DFT results

## zinc-blende GaP, (001) biaxial strain, ε = -1.5%
r²SCAN results
atomic volume: 20 Å³/atom
measured: unstrained GaP (F-43m): volume 20.24 Å³/atom (diffraction)

## AuCs (Pm-3m, no. 221), at 4.5 GPa
CHGNet 0.3.0 (machine-learned potential) results
atomic volume: 33 Å³/atom
measured: AuCs (Pm-3m) at ambient pressure: volume 38.71 Å³/atom (diffraction)

## AlCuTiW (F-43m, no. 216)
DFT-LDA results
atomic volume: 14 Å³/atom

## GaAlN2 (R-3m)
PET-OMAD-S (machine-learned potential) results
atomic volume: 9 Å³/atom

## Si5Sn (I-4m2, no. 119)
GFN1-xTB (tight binding) results
atomic volume: 23 Å³/atom

## AlB2-type B2Sc
GGA-PBEsol results
atomic volume: 10 Å³/atom
measured: volume 10.08 Å³/atom (diffraction)

## LiPdAl2 (Fm-3m)
DFT-LDA results
atomic volume: 13 Å³/atom
measured: volume 13.81 Å³/atom (diffraction)

## body-centered cubic Mo
LAK results
atomic volume: 16 Å³/atom
measured: volume 15.59 Å³/atom (diffraction)

## rock-salt CdO, +1.6% [111] uniaxial strain
GGA-PBEsol results
atomic volume: 13 Å³/atom
measured: unstrained CdO (Fm-3m): volume 12.95 Å³/atom (diffraction)

## BaHgO2 (R-3m, no. 166), (0001) biaxial strain, ε = -0.5%
r²SCAN results
atomic volume: 24 Å³/atom
measured: unstrained BaHgO2 (P6322): volume 20.59 Å³/atom (diffraction)

## zinc-blende CdTe (F-43m)
PET-MAD-S 1.6 (machine-learned potential) results
atomic volume: 35 Å³/atom
measured: volume 34.01 Å³/atom (diffraction)

## kotulskite (PdTe) (P63/mmc), at 2 GPa
GGA-PBEsol results
atomic volume: 21 Å³/atom
measured: PdTe (P63/mmc) at ambient pressure: volume 21.17 Å³/atom (diffraction)